First-principles data

- Nb₆InBi (Pm3̄, cubic), (211) surface plane: DFT (r2SCAN) (remark: on (211), next to Nb) dissociation barrier of adsorbed H₂O (r2SCAN) 0.36 eV, H₂O dissociated-state energy with the fragments next to each other (r2SCAN meta-GGA) -2.57 eV, H₂O dissociation TS energy (r2SCAN) -0.598 eV
- CsAlSiO₄ (Pnma, orthorhombic): DFT (r2SCAN) formation enthalpy -3.04 eV atom⁻¹
- Gd3Ni7B2 (P63/mmc), (10-10) surface: DFT (r2SCAN) E_vac − EF 3.31 eV
- FeNbTe2 (P21/c): r²SCAN+rVV10 formation enthalpy -0.36 eV atom⁻¹
- La₂Rh₄P₃ (P6̄2m, hexagonal): DFT (r2SCAN) magnetic moment per atom 0.00 μ_B/atom
- ScPt₂B (P6₂22, hexagonal), (112̄2) surface plane: DFT (r2SCAN) E_vac − EF 4.48 eV
- Ba₃In₂O₆ (I4/mmm, tetragonal): an optimally tuned hybrid (PBE-based) tuned short-range Fock exchange fraction α 22.9 %, WF spread Ω for the orbital used to tune the hybrid 1.49 Å²
- β-Mg₃As₂ (P3̄m1, trigonal): hybrid DFT (HSE06) calculated lowest direct bandgap 1.73 eV, calculated band-gap energy (incl. SOC) 1.51 eV; vs experiment: Mg3As2 (cubic, Ia-3): band gap = 2.6 eV
- rhombohedral Sb₂Se₃: hybrid DFT (HSE06) calculated lowest direct bandgap 0.38 eV; vs experiment: Sb2Se3 (phase not stated): smallest direct gap = 1.17 eV (polycrystal, stoichiometric)
- La₂Bi₄O₉ (C2, monoclinic): r²SCAN+rVV10 mass density 8.40 g/cm^3, decomposition energy (negative if stable) 48 meV per atom, cohesive energy 5.10 eV atom⁻¹
- Li₂CaAg (Pnna, orthorhombic), (101) surface plane: DFT (r2SCAN) r2SCAN E_ads(NH₃, molecular) -0.83 eV
- InSbTe₃ (R3m, rhombohedral): r²SCAN+rVV10 mass density 6.38 g/cm^3, decomposition energy (negative if stable) 14 meV per atom, cohesive energy 2.83 eV atom⁻¹
- InNbO4 (P2/c): G0W0 with spin-orbit coupling calculated E_gap 5.06 eV
- Ti3CuO (Cmcm): r²SCAN+rVV10 modulus of rigidity (G) 96 GPa, Young's modulus (Y) 244 GPa
- Mg₁₂Zn₁₁GeSe₂₄ (Pm, monoclinic): HSEsol calculated band-gap energy (incl. SOC) 1.64 eV, mass density 4.23 g/cm^3, decomposition energy (negative if stable) 50 meV per atom
- CdGaAl3Sb4Se (R3m): DFT (r2SCAN) high-frequency dielectric constant ε∞ (r2SCAN) 10.21
- Lu2MgSe4 (Fd-3m), (311) surface: DFT (r2SCAN) surface energy σ 0.72 J m-2
- Ga₇OsTa₈F₄₈ (P1, triclinic): DFT (r2SCAN) modulus of rigidity (G) 4 GPa, Young's modulus (Y) 11 GPa
- wolframite-type MgWO₄ (P2/c, monoclinic): r²SCAN+U, Reuss's bound at 300 K Reuss-averaged bulk modulus at 300 K from r2SCAN with a Hubbard U correction 141.9 GPa; vs experiment: bulk modulus = 144 GPa (single crystal, high-pressure single-crystal diffraction of Macavei and Schulz)
- Zr3Mn8Zn (P3m1): DFT (r2SCAN) bulk elastic modulus 77 GPa
- Fe₁₃Si₃ (Pm3̄m, cubic), (210) surface plane: DFT (r2SCAN) surface energy σ 2.32 J m-2
- ThGe₂ (Cmmm, orthorhombic): DFT (r2SCAN) magnetic moment per atom 0.00 μ_B/atom
- MnFe₄SiB₂ (I4/mcm, tetragonal), (001) surface plane: BEEF-vdW, on RPBE's structures BEEF-vdW hydrogen adsorption energy E_ads -0.38 eV, BEEF-vdW chlorine adsorption energy E_ads -1.42 eV, BEEF-vdW adsorption energy of H relative to that of Cl 1.04 eV
- YSiI (P3̄m1, trigonal), (0001) surface plane: r²SCAN+rVV10 E_vac − EF 4.20 eV
- Fe₇Al₁₂ (P1̄, triclinic), (101̄) surface plane: DFT (r2SCAN) E_vac − EF 4.10 eV
- hexagonal perovskite Ba₃MgSb₂O₉: G0W0@r²SCAN (with r²SCAN's spin-orbit coupling added) smallest direct bandgap in single-shot GW (G₀W₀) with spin–orbit effects 5.53 eV, calculated ΔEg (direct minus fundamental, SOC-corrected G0W0) 0.00 eV
- KInSe₂ (I4̄2d, tetragonal): hybrid DFT (HSE06) calculated E_gap 2.21 eV; vs experiment: KInSe2 (C2/c): optical gap = 2.71 eV (at an unstated temperature, from a Tauc plot of absorption, on a film)
- Fe₆CoAl (R3̄m, rhombohedral), (101̄1) surface plane: DFT (r2SCAN) surface energy σ 2.41 J m-2
- Ca3TeO6 (R-3), neutral O vacancy, O-rich: DFT (r2SCAN) defect formation energy 4.00 eV
- LuPtIn (P6̄2m, hexagonal): DFT (r2SCAN) volume 20.8 A^3/atom
- Y₃MgZn₄ (R3̄m, rhombohedral): r²SCAN+rVV10 magnetic moment per atom 0.00 μ_B/atom
- Ag₈Cu₈Hg₈CrGe₇S₃₂ (I4̄, tetragonal): DFT (r2SCAN) (remark: the magnetic order is undecided) magnetic moment per atom 0.03 μ_B/atom